Computed values

formula & space group & system & method & remark & N(E) within ~0.2 eV of E$_{F}$ [states/eV per atom] & spin polarisation near the Fermi level [%] & largest atomic spin magnetic moment [Bohr magnetons] & experiment \\
\hline
Fe$_{3}$Sn & P6$_{3}$/mmc & uniaxial strain ∥ [1$\bar{1}$00]: -0.5% & HISS & doubtful: the cells may be in different spin or electronic states, so their differences needn't come from the stated change & 0.291 & -24.50 & 3.008 & unstrained Fe3Sn (P63/mmc): ordered moment 2.27 μB (single crystal, for Fe, 2 K, SQUID saturation magnetisation per Fe) \\